Simulation summary

Formula; Space group; System; Method; Remark; Result; observed
W2Be3Si; No. 194; -; r2SCAN; -; net magnetic moment μ 0.00 μ_B/atom; -
Ti2NbO5; No. 29; -; r²SCAN+U; -; theoretical smallest direct band-gap energy Eg,dir 0.81 eV; -
MnFe3PdB4; No. 105; -; r2SCAN; -; enthalpy of formation -0.26 eV/atom; -
LaCuS2 (0001) surface; No. 156; -; r2SCAN; may be polar; E_surf 0.41 J m⁻²; -
Ca2RhO5; No. 33; -; r2SCAN; -; "shear modulus of elasticity 44 GPa; Young's modulus E 114 GPa"; -
LiVN2; Pna21; -; r2SCAN; -; average volume per atom 11.2 Å3/atom; -
SmAgUO5; No. 160; -; r2SCAN; -; average volume per atom 15.7 Å3/atom; -
V4MnFe2; No. 65; -; r2SCAN; -; "theoretical density 6.82 g/cm^3; decomposition energy (negative if stable) 39 meV per atom; cohesive energy per atom 4.56 eV/atom; total DOS at the Fermi energy 0.64 per eV per atom"; -
GdBi3O6; No. 13; -; r²SCAN+rVV10; -; average volume per atom 17.2 Å3/atom; -
Si3BN5; No. 190; -; r2SCAN; -; average volume per atom 10.1 Å3/atom; -
FrCuTe3Se; No. 19; -; r²SCAN+rVV10; -; enthalpy of formation -0.43 eV/atom; -
Au4ZrO4; No. 71; -; r2SCAN; -; enthalpy of formation -1.10 eV/atom; -
LaSc2NbS6; No. 146; -; r²SCAN+rVV10; -; enthalpy of formation -2.01 eV/atom; -
LaMoN3; No. 148; -; r2SCAN; -; average volume per atom 13.9 Å3/atom; -
NiTiSiO5; No. 12; -; r²SCAN+U; -; "maximum on-site magnetic moment 1.68 Bohr magnetons; saturation magnetic polarisation Js 0.00 T; energy by which FM order is favored over the best competing order -1 meV per magnetic atom"; -
MnRh3Sb4; Pm; -; r²SCAN+rVV10; -; average volume per atom 19.9 Å3/atom; -
Li2C2; No. 71; -; HSE06; -; theoretical smallest direct band-gap energy Eg,dir 4.72 eV; -
Mg2Sc2O5; No. 55; -; r2SCAN; -; net magnetic moment μ 0.00 μ_B/atom; -
FePt6Cu; No. 225; -; r2SCAN; -; "maximum on-site magnetic moment 3.54 Bohr magnetons; saturation magnetic polarisation Js 0.45 T; spin polarization ratio at the Fermi energy (absolute value) 14 %; energy by which FM order is favored over the best competing order 17 meV per magnetic atom"; FePt6Cu (alloy, Pm-3m): saturation moment per atom = 0.5125 μB (5 K, SQUID magnetization at 5 T)
Nb7C2; No. 12; -; r2SCAN; -; enthalpy of formation -0.33 eV/atom; -
LaYFe2Rh2GeSi3; No. 99; -; r2SCAN; -; "theoretical density 6.87 g/cm^3; decomposition energy (negative if stable) 37 meV per atom; cohesive energy per atom 5.44 eV/atom; total DOS at the Fermi energy 0.32 per eV per atom"; -
VW; No. 221; -; r2SCAN; -; incompressibility 259 GPa; -
Fe2VO5; P-1; -; r²SCAN+U; -; "theoretical density 4.11 g/cm^3; decomposition energy (negative if stable) 51 meV per atom"; -
Al2MoO6; No. 60; -; r2SCAN; -; "theoretical density 4.69 g/cm^3; cohesive energy per atom 6.02 eV/atom"; -
YCr; P4/nmm; -; r2SCAN; -; "theoretical density 4.81 g/cm^3; decomposition energy (negative if stable) 229 meV per atom; cohesive energy per atom 3.57 eV/atom; total DOS at the Fermi energy 0.61 per eV per atom"; -
Bi6O4(SO4)S4; P-1; no spin; r²SCAN+rVV10; -; theoretical energy gap 1.07 eV; -
Fe2SeS2; P1; -; r²SCAN+rVV10; -; "maximum on-site magnetic moment 3.12 Bohr magnetons; saturation magnetic polarisation Js 0.00 T; energy by which FM order is favored over the best competing order -109 meV per magnetic atom"; -
LaMnHfO5; Cc; -; r²SCAN+U; -; net magnetic moment μ 0.50 μ_B/atom; -
Cu5C2S; No. 139; -; r2SCAN; -; average volume per atom 12.8 Å3/atom; -
SrCo2O4; No. 59; spin polarization neglected; r²SCAN+U; -; theoretical density 5.57 g/cm^3; -
La2TiAu4O2; No. 11; -; r²SCAN+rVV10; -; enthalpy of formation -1.73 eV/atom; -
Zr9CoPd8CuPb9; I-4m2; (100) surface; r2SCAN; -; E_surf 1.43 J m⁻²; -